N4TiV2W [Pmm2], (001) in-plane biaxial strain of +1.6% | GFN1-xTB (tight binding) | volume 8.3 Å³/atom
N6NbTa5 [R3], at 6 GPa | MACE-MPA-0 (machine-learned potential) (remark: doubtful: it relaxed to a cell whose proportions differ from the given one's by over 8%) | volume 12.3 Å³/atom
Co8Mo2NbTa [P3m1], uniaxial strain ∥ [1-100]: +2% | DFT (r2SCAN) (remark: doubtful) | volume 12.7 Å³/atom
ZrNb5N6 [P-6m2] | PET-MAD-S 1.6 (machine-learned potential) | volume 10.9 Å³/atom
Ge4WZr [P2] | DFT (PBE) | volume 16.7 Å³/atom
CuScO2 [P4/mmm] | PBE+D3(BJ) | volume 10.4 Å³/atom [observed: CuScO2 (P63/mmc): volume = 12.79 Å³/atom (300 K, diffraction)]
Se2Zr [P2_1/c] | DFT-LDA | volume 22.2 Å³/atom
NbO6PbSr2 [P4/mmm], at 12 GPa | DFT (PBEsol) | volume 13.8 Å³/atom
NbSi4TaZr2 [Pmmm], at 2.5 GPa | LAK | volume 16.9 Å³/atom
MnP-type FeP [Pnma], (010) in-plane biaxial strain of +1% | SevenNet-l3i5 (machine-learned potential) | volume 11.3 Å³/atom [observed: unstrained FeP (Pnma): volume = 11.80 Å³/atom (diffraction)]
Co3Ge2SiTi3 [P-6] | DFT (PBEsol) | volume 13.0 Å³/atom
O2Sn [P4_2/nmc], at 2 GPa | PET-MAD-S 1.6 (machine-learned potential) | volume 11.3 Å³/atom [observed: O2Sn (P42/mnm) at ambient pressure: volume = 11.91 Å³/atom (diffraction)]
NaO3Sb [P4/mbm] | MACE-MPA-0+D3(BJ) (machine-learned potential) | volume 11.7 Å³/atom [observed: NaO3Sb (R-3): volume = 12.92 Å³/atom (diffraction)]
HgS4Zn3 [P3m1], (10-10) in-plane biaxial strain of +1% | DFT (PBEsol) | volume 20.9 Å³/atom
karrooite (MgO5Ti2) [Cmcm] | SevenNet-0 (machine-learned potential) | volume 11.7 Å³/atom [observed: volume = 11.37 Å³/atom (diffraction)]
NiPtRu2 [P4/mmm] | SevenNet-l3i5 (machine-learned potential) | volume 13.7 Å³/atom